Computed values

formula	space group	system	functional	remark	calculated bandgap energy [eV]	experimental value
monoclinic yttrium trichloride	C2/m	two-dimensional crystal, 2 monolayers	HSE06@PBE	-	6.4	-
hexagonal SrZn₅	P6/mmm	-	PBE	-	0.0	-
B20 manganese silicide	-	-	WC	-	0.0	band gap 0 eV (a metal, no gap)
monoclinic S₄SnZr	C2/m	two-dimensional crystal, 2 monolayers	HSEsol	-	1.0	-
orthorhombic AsIn₃P₂(100)	Imm2	8.3 Å thick film	revPBE	-	1.3	-
rock-salt PbTe	Fm-3m	-	r2SCAN	-	1.1	band gap 0.19 eV (rock salt, 4 K, earlier experiment)
marcasite iron ditelluride(001)	Pnnm	3.8 Å thick film	r2SCAN	doubtful	0.0	bulk FeTe2 (Pnnm): band gap 0.92 eV (thermal gap)
monoclinic hafnium zirconate(010)	P2₁/m	5.4 Å thick film	PBEsol	-	3.1	-